First-principles data

compound	symmetry	case	measured	method	remark	result
Mg2NiAu4	I4/mmm	-	-	PET-OMat-S (machine-learned potential)	-	shear modulus (VRH average) 37.33 GPa; VRH Young's modulus 99.73 GPa; elastic constant C<sub>11</sub> 154.8 GPa; elastic constant C<sub>12</sub> 71.73 GPa; elastic constant C<sub>13</sub> 85.05 GPa; elastic constant C<sub>33</sub> 120.7 GPa
CSn<sub>7</sub>	Pmm2	-	-	LDA	without LO-TO splitting	highest phonon wavenumber at q = 0 (without LO–TO splitting) 509 cm⁻¹
V6IrGa	Pm-3	-	-	PET-OMat-S (machine-learned potential)	-	shear modulus (VRH average) 90.60 GPa; VRH Young's modulus 235.3 GPa; elastic constant C<sub>11</sub> 362.4 GPa; elastic constant C<sub>12</sub> 110.6 GPa; elastic constant C<sub>44</sub> 72.50 GPa; Poisson's ratio from the Hill-averaged bulk and shear moduli 0.298
Sr2Sb5As	Cm	-	-	HSE06	doubtful: it includes the strain energy of another functional's geometry	formation energy -0.52 eV atom⁻¹
AgBa<sub>2</sub>CuN	P4/mmm	-	-	PBEsol	-	lowest zone-center optical phonon frequency (negative if imaginary) 42.27 cm⁻¹
BeHg2Te3	Cmc21	-	-	r2SCAN	-	formation energy -0.27 eV atom⁻¹
Bi<sub>6</sub>Cd<sub>4</sub>O<sub>13</sub>	Amm2	-	-	r2SCAN	-	theoretical density 8.653 g/cm3; average nearest-neighbour interatomic distance 2.124 Å; cell length a 7.333 Å; cell length b 17.27 Å; c 5.793 Å; mean distance between the cadmium site and the 7 closest atoms 2.431 Å
Ga<sub>2</sub>RhRu	P4/mmm	-	-	LDA	-	DOS near E<sub>F</sub> (about ±0.2 eV) 0.367 states/eV per atom; Fermi velocity averaged over the Fermi surface 5.906 10⁵ m/s
L12 Au<sub>3</sub>Ni	-	-	-	HSE06	-	atomic volume 15.8 Å³/atom
Ba3P2O8	R-3m	-	density 5.25 g/cm³, a = 5.602, c = 20.988 Å (300 K, diffraction)	r2SCAN	-	theoretical density 5.218 g/cm3; average nearest-neighbour interatomic distance 1.808 Å; cell length a 5.613 Å; c 21.06 Å; mean distance between the phosphorus site and the 4 closest atoms 1.548 Å
Hf2Co	P-3m1	-	-	PBEsol	-	theoretical density 13.34 g/cm3; average nearest-neighbour interatomic distance 2.692 Å; cell length a 4.444 Å; c 6.057 Å; mean distance between the cobalt site and the 14 closest atoms 3.102 Å
Ge<sub>7</sub>Pb	I-42m	-	-	GFN1-xTB (tight binding)	-	DOS near E<sub>F</sub> (about ±0.2 eV) 0.040 states/eV per atom; shear modulus (VRH average) 28.59 GPa; VRH Young's modulus 74.81 GPa; elastic constant C<sub>11</sub> 95.32 GPa; elastic constant C<sub>12</sub> 49.80 GPa; elastic constant C<sub>13</sub> 50.48 GPa
AlTiW	P6<sub>3</sub>/mmc	-	-	SCAN+rVV10	-	formation energy -0.23 eV atom⁻¹
NOTa	C2/m	-	-	HSE06+BSE	-	ground-state direct-exciton binding energy 0.304 eV; optical gap (lowest bright exciton) 3.337 eV; index of refraction n at a wavelength of 589 nm accounting for electron-hole attraction 2.762
CaGeS<sub>4</sub>Tl<sub>2</sub>	I-42m	-	-	r²SCAN+SOC	-	formation energy -0.91 eV atom⁻¹
AuInO<sub>2</sub>	P6<sub>3</sub>/mmc	-	-	N12	doubtful: the gap is so narrow that the bands may be crossed or inverted	computed direct gap E<sub>g</sub>,dir 1.161 eV
GaIr<sub>2</sub>Zn	P4/mmm	-	-	r2SCAN	-	theoretical density 15.83 g/cm3; average nearest-neighbour interatomic distance 2.599 Å; cell length a 3.009 Å; c 6.022 Å; mean distance between the gallium site and the 8 closest atoms 2.592 Å
Ba3Sr2CaSi2Cl4	C2	-	-	PBEsol	doubtful: it relaxed to a cell whose proportions differ from the given one's by over 8%	B<sub>0</sub> 24 GPa
yavapaiite-type BaGeO<sub>8</sub>P<sub>2</sub>	C2/m	-	-	PBEsol	without LO-TO splitting	highest phonon wavenumber at q = 0 (without LO–TO splitting) 1154 cm⁻¹
AlGaLiZn<sub>2</sub>	F222	-	-	optPBE-vdW	-	atomic volume 18.2 Å³/atom
ordered In<sub>0.75</sub>Ga<sub>0.25</sub>Sb	I-42m	-	-	HSE06	-	computed direct gap E<sub>g</sub>,dir 0.331 eV; orientationally averaged effective hole mass (harmonic average) 0.049 m₀
ordered Cs<sub>0.5</sub>K<sub>0.25</sub>Rb<sub>0.25</sub>CaSb	I4mm	-	-	LDA	-	electron effective mass m* 0.58 m₀
ordered PbCdS<sub>1.5</sub>Te<sub>0.5</sub>	Pm	[010] axis strained uniaxially by +4.5%	-	HISS	-	atomic volume 30.6 Å³/atom
PbS<sub>2</sub>Sr	R-3m	-	-	r2SCAN	-	computed energy gap 2.17 eV
chalcopyrite CuInS2	I-42d	-3% biaxial strain in the (100) plane, other dimensions held	-	r2SCAN	-	energy difference ΔE with respect to the unstrained lattice 20.32 meV per atom; average in-plane normal stress (+ tensile, − compressive) -5.484 GPa
SeTe<sub>2</sub>	P1	(001) in-plane biaxial strain of +1%, no out-of-plane cell relaxation	-	r²SCAN+D3(BJ)	without LO-TO splitting	highest phonon wavenumber at q = 0 (without LO–TO splitting) 176 cm⁻¹
B<sub>3</sub>CNb<sub>3</sub>Ta	Cm	-	-	WC	doubtful: it includes the strain energy of another functional's geometry	formation energy referenced to the Cm phases of TaNb<sub>3</sub>B<sub>4</sub> and TaNb<sub>3</sub>C<sub>4</sub> 169.6 meV per atom
F<sub>6</sub>InSb	R-3	-	-	PBEsol	without LO-TO splitting	highest phonon wavenumber at q = 0 (without LO–TO splitting) 533 cm⁻¹
ordered Hg<sub>0.5</sub>Zn<sub>0.5</sub>S<sub>0.5</sub>Se<sub>0.5</sub>	P3m1	under biaxial strain of +3% in the (0001) plane	-	PBEsol	doubtful: two programs disagree under PBEsol	average κ<sub>L</sub> at 300 K 1.391 W/m·K; lattice thermal conductivity perpendicular to the c axis at 300 K 1.499 W/m·K; κ<sub>l</sub>,avg (300 K, no isotope scattering) 1.399 W/m·K
Br<sub>6</sub>InNiV	P312	-	-	SevenNet-l3i5 (machine-learned potential)	not the ground state; doubtful: it relaxed to a cell whose proportions differ from the given one's by over 8%; without LO-TO splitting	highest phonon wavenumber at q = 0 (without LO–TO splitting) 224 cm⁻¹
MoRu<sub>2</sub>Si	P4/mmm	-	-	MS-PBEl	-	computed energy gap 0.00 eV
TiAu4	I4/m	+2.4% biaxial strain in the (110) plane	-	HSE06	-	computed energy gap 0.00 eV